vdW-DF3-opt1 gives orthorhombic HfSeTe (No. 24) an atomic volume of 34 Å³/atom. r2SCAN+D3(BJ)-ATM predicts that tetragonal intermetallic ScAuIn5 (No. 123) (-2% uniaxial strain along [001]) has a density of states N(E) averaged over approximately EF ± 0.2 eV of 0.407 states/eV per atom, a strain energy of 1.880 meV atom⁻¹ and a stress along the uniaxial loading direction (positive for tension) of -1.494 GPa. rev-vdW-DF2 gives monoclinic ordered Hf0.5Ti0.5SeTe (No. 12) (on the lattice of HfSnSe2Te2) (remark: doubtful: the average over energy may be far from the value at the Fermi level itself, and can even change the other way) a density of states N(E) averaged over approximately EF ± 0.2 eV of 0.409 states/eV per atom. LDA gives triclinic C10H11NTe (No. 2) (at 1 GPa) a CBM effective mass of 1.87 m0. WC gives an atomically thin sheet of tungsten disulphide (WS2) (+1% biaxial strain in its plane) an ionisation energy of 5.7 eV. r²SCAN predicts that orthorhombic intermetallic Ta5Ru (No. 65) (+4.5% shear strain between [010] and [100]) has a density of states N(E) averaged over approximately EF ± 0.2 eV of 0.713 states/eV per atom, a strain energy of 6.956 meV atom⁻¹ and a shear component of the stress tensor of 3.189 GPa. HSE06+BSE predicts that Cd2LuSbO6 (C2/m) has a reflectance at 589 nm of 13.88 % and an index of refraction at 589 nm of 2.188. MACE-MPA-0 (machine-learned potential) predicts that trigonal intermetallic Fe7SnAl4 (No. 164) has an elastic modulus C44 of 62.98 GPa, a polycrystalline Poisson's ratio ν (Hill average) of 0.299, a polycrystalline longitudinal sound velocity of 6.067 km s⁻¹, an aggregate shear-wave velocity VS of 3.248 km s⁻¹ and a θD from the mean sound velocity of 460.6 K. MACE-MPA-0 (machine-learned potential) predicts that orthorhombic manganese cobalt aluminum germanide Mn3Co3Al5Ge (No. 35) has a wavenumber of the lowest-lying optical phonon at the Brillouin zone centre (negative if imaginary) of 143.2 1/cm. r²SCAN gives high quartz (silicon dioxide) (-1.6% uniaxial strain along [0001]) an atomic volume of 14 Å³/atom. Measurements on unstrained SiO2 (P6222) find a volume of 13.23 Å³/atom (diffraction). MACE-MPA-0 (machine-learned potential) gives orthorhombic intermetallic Ag5Al7 (No. 38) (remark: without LO-TO splitting) a highest optical phonon frequency at Γ of 270 1/cm. r²SCAN gives tetragonal vanadium chromium sulfide V4CrS4 (No. 87) a formation energy of -0.9 eV atom⁻¹. HSE gives TaWHf2C4 (C2/m) a formation energy of -0.7 eV atom⁻¹. HSE predicts that orthorhombic calcium cadmium oxide CaCd2O3 (No. 65) has a formation energy of -1.4 eV atom⁻¹. PBEsol+SOC gives CrPd8 (I4/mmm) (spins alternating (110) planes) a density of states N(E) averaged over approximately EF ± 0.4 eV of 1.351 states/eV per atom, a largest local spin magnetic moment μ_spin of 2.520 μB, a magnitude of the largest atomic orbital magnetic moment of 0.055 μB and an energy referenced to the state obtained from a ferromagnetic (FM) initial guess of 0.89 meV per Cr atom. optB88-vdW predicts that tetragonal intermetallic Mo3Pt12Al (No. 123) (remark: doubtful: it includes the strain energy of another functional's geometry) has a formation energy of -0.3 eV atom⁻¹.